Calculated properties

When Va_Ti[0] in TiV2MoN4 (space group P3m1) (supercell size: 32 atoms) is calculated with hybrid DFT (HSE06), the density of electronic states g(E) within roughly 0.4 eV on either side of the Fermi level is 0.291 states/eV per atom.
When Va_Zn[0] (site 1 of 2) in ordered Mg0.5Zn0.5O (space group C222) (supercell size: 24 atoms) is calculated with DFT (r2SCAN), the total spin magnetic moment of the cell is 2 μ_B and the largest atomic spin magnetic moment is 0.449 μ_B.
When TiSn3O8 (space group Immm) is calculated with PET-MAD-S 1.6+D3(BJ) (machine-learned potential), the V/N is 11.6 Å3/atom.
When a HfIrCuAl(110) slab (space group F-43m) (film 8.8 angstroms in thickness) is calculated with DFT (r2SCAN), the specific surface energy is 1.81 J/m².
We ran rev-vdW-DF2 on a MgTaRh2(110) slab (space group P4/mmm) (film 8.6 angstroms in thickness) and found that its density of electronic states g(E) within roughly 0.2 eV on either side of the Fermi level is 0.598 states/eV per atom.
When Zr3TaC2N2 (space group R-3m) is calculated with hybrid DFT (HSE06), the density of electronic states g(E) within roughly 0.2 eV on either side of the Fermi level is 0.261 states/eV per atom.
When Va_Zn[0] in Ba2ZnO2Cl2 (space group C2/m) (28-atom simulation cell, with respect to the elemental phases) is calculated with DFT-PBEsol, the energy of formation is 5.58 eV.
We ran MS0 on Mg25Sn2Te27 (space group R3m) (far pair) (remark: doubtful: it includes the strain energy of another functional's geometry) and found that its defect–defect interaction energy (negative if attractive) is -0.050 eV.
We ran rSCAN on V substituting for Zr in rock-salt ZrN (space group Fm-3m) (12.5% V) and found that its density of electronic states g(E) within roughly 0.4 eV on either side of the Fermi level is 0.279 states/eV per atom, its spin polarization near EF is -9.72 %, its total spin magnetic moment of the cell is 1.68 μ_B and its largest atomic spin magnetic moment is 1.989 μ_B.
We ran HISS on Va_Si[0] (next to 8 Mo, 1 Ta and 1 V) in TaVMo8Si6 (space group C2) (supercell size: 32 atoms) and found that its density of electronic states g(E) within roughly 0.4 eV on either side of the Fermi level is 0.449 states/eV per atom.
We ran hybrid DFT (HSE06) on Va_Ti[0] (site 2 of 3) in H2Ti6O13 (space group C2/m) (42-atom simulation cell, with respect to the elemental phases) (remark: doubtful: the cell isn't fully relaxed) and found that its energy of formation is 16.13 eV.
When a SrFeCoSi2(100) slab (space group I-4m2) (film 11.9 angstroms in thickness) is calculated with DFT-PBEsol, the specific surface energy is 1.84 J/m².
We ran DFT-PBEsol on a TlZnCl3(001) slab (space group C2/m) (film 4.9 angstroms in thickness) and found that its specific surface energy is 0.05 J/m².
When an IrIn5(100) slab (space group I4/mcm) (film 7.1 angstroms in thickness) is calculated with BEEF-vdW, the density of electronic states g(E) within roughly 0.2 eV on either side of the Fermi level is 0.487 states/eV per atom.
We ran DFT (r2SCAN) on Sn_Sb (site 2 of 2) in ordered ScAs0.25Sb0.75 (space group Cmmm) (substitution level 1/12) and found that its density of electronic states g(E) within roughly 0.4 eV on either side of the Fermi level is 0.194 states/eV per atom.
We ran OFR2 on Hf4Nb2C3N3 (space group P2/m) and found that its density of electronic states g(E) within roughly 0.4 eV on either side of the Fermi level is 0.280 states/eV per atom.
We ran DFT (r2SCAN) on a Eu2PBr(11-20) slab (space group R-3m) (film 8.4 angstroms in thickness) and found that its magnetic moment per atom is 3.50 Bohr magnetons per atom.
When Pb substituting for V in VNbO4 (space group C2/c) (1 in 4) is calculated with r2SCAN+rVV10, the total spin magnetic moment of the cell is 5 μ_B and the largest atomic spin magnetic moment is 1.559 μ_B.
When the (110) surface of Ta5W4 (space group I4/mmm) (13.7 Å film) is calculated with hybrid DFT (HSE06), the vacuum work function is 4.98 eV.
We ran DFT (r2SCAN) on CoPd3 (space group P4/mmm) and found that its density of electronic states g(E) within roughly 0.2 eV on either side of the Fermi level is 0.938 states/eV per atom, its mean magnitude of the group velocity on the Fermi surface is 3.987 10⁵ m/s, its spin polarization near EF is -62.85 % and its largest atomic spin magnetic moment is 2.267 μ_B. As measured, CoPd3 (phase not stated) has an ordered moment of 2 μB (for Co, neutron diffraction).
When a CsCl-type LiTl(110) slab (film 16.9 angstroms in thickness) is calculated with DFT (r2SCAN), the mean distance to the closest neighbouring atom is 2.956 Å, the film thickness (nucleus to nucleus) is 14.81 Å and the shortest interatomic distance is 2.914 Å.
When an ordered AlP0.5As0.5(11-20) slab (space group R-3m) (film 3.6 angstroms in thickness) is calculated with r2SCAN+D4, the ionization potential is 4.72 eV.
We ran hybrid DFT (HSE06) on a Pt4Ni(110) slab (space group I4/m) (film 4.3 angstroms in thickness) and found that its magnetic moment per atom is 0.72 Bohr magnetons per atom.
We ran DFT-PBEsol on a Nb2MnPd(110) slab (space group P4/mmm) (film 6.1 angstroms in thickness) and found that its vacuum work function is 4.43 eV.
We ran hybrid DFT (HSE06) on F substituting for Cl in KLiPdCl6 (space group P312) (1 in 36) and found that its a is 6.370 Å, its c-axis length is 6.936 Å, its average distance from the dopant site to its 2 nearest neighbors is 1.964 Å and its ΔV/V (per-atom volumes) is -1.230 %.
When a BaMnP2Se8(11-20) slab (space group P-3) (film 9.1 angstroms in thickness) is calculated with r2SCAN+rVV10, the ionization potential is 5.50 eV.
When a neutral Ga vacancy (site 1 of 3) in Ga2AlN3 (space group P-4m2) (48-atom cell) is calculated with hybrid DFT (HSE06) (remark: doubtful: the cell, or its vacuum, may be too small for this result), the calculated largest eigenvalue gap in the neighborhood of the Fermi level is 1.190 eV, the calculated E_LUMO − E_HOMO is 1.190 eV, the total spin magnetic moment of the cell is 1 μ_B and the largest atomic spin magnetic moment is 0.400 μ_B. Experiment gives Ga2AlN3 (alloy, P63mc) a band gap of 4.09 eV (film, photoluminescence peak).
We ran HSE06+D3(BJ) on AsSeCl (space group P3m1) and found that its calculated VBM–CBM gap is 1.69 eV.
We ran hybrid DFT (HSE06) on Va_Hf[0] in HfTa2NbC4 (space group Pmm2) (supercell size: 32 atoms) and found that its density of electronic states g(E) within roughly 0.4 eV on either side of the Fermi level is 0.223 states/eV per atom.
We ran r2SCAN+SOC on the (110) surface of Pt8Pd (space group I4/mmm) (11.7 Å film) and found that its vacuum work function is 5.67 eV.
We ran hybrid DFT (HSE06) on an IrSbTe(001) slab (space group P2_13) (film 6.4 angstroms in thickness) and found that its ionization potential is 5.10 eV.
We ran DFT (r2SCAN) on a (100)-oriented slab of Mn2AlSi (thickness ≈ 8 Å, indices referred to the ordered cell) and found that its magnetic moment per atom is 1.45 Bohr magnetons per atom.